Calculated properties

We ran LDA on hexagonal HfZr (P$\bar{6}$m2, No. 187) and found that its cell volume per atom is 21.3 Å^3/atom.
When an isolated sheet of Pb$_{2}$SSe is calculated with PBEsol (remark: doubtful), the conduction band minimum below the vacuum level is 3.06 eV.
When ZrWAlC (P-3m1) (P3m1 order with 0% unlike pairs) is calculated with PBE (remark: doubtful: it includes the strain energy of another functional's geometry), the ΔE relative to the P$\bar{6}$m2 configuration is 37.10 meV per atom.
When γ-TiCu (P4/nmm) is calculated with WC, the density of states within about 0.2 eV of the Fermi energy is 0.591 states/eV per atom and the average band velocity magnitude at E$_{F}$ is 3.819 10⁵ m/s.
We ran PBEsol on monoclinic Sb$_{2}$O$_{5}$ (P2$_{1}$/c, No. 14) (remark: doubtful: this method may have relaxed the cell to another structure than the given one) and found that its calculated band gap is 0.44 eV. Experimentally, Sb2O5 (phase not stated) has a band gap of 3.0 eV (anodic passive film on the metal).
When LiAg2Ge (Fm-3m) is calculated with MACE-MPA-0 (machine-learned potential), the cell volume per atom is 16.5 Å^3/atom. In the lab, it shows a volume of 15.82 Å³/atom (diffraction).
We ran PBE on orthorhombic TiNbAl$_{6}$ (Cmmm, No. 65) (-1.5% uniaxial strain along [100]) and found that its longest Nb bond length in the first coordination shell is 2.891 angstrom and its average Poisson strain is 0.169 %.
When an isolated sheet of Hf$_{3}$TiS$_{8}$ (+2% biaxial strain in its plane) is calculated with PBEsol, the total energy per atom referenced to zero strain is 8.547 meV per atom and the average in-plane stress (tensile positive) is 1.810 N/m.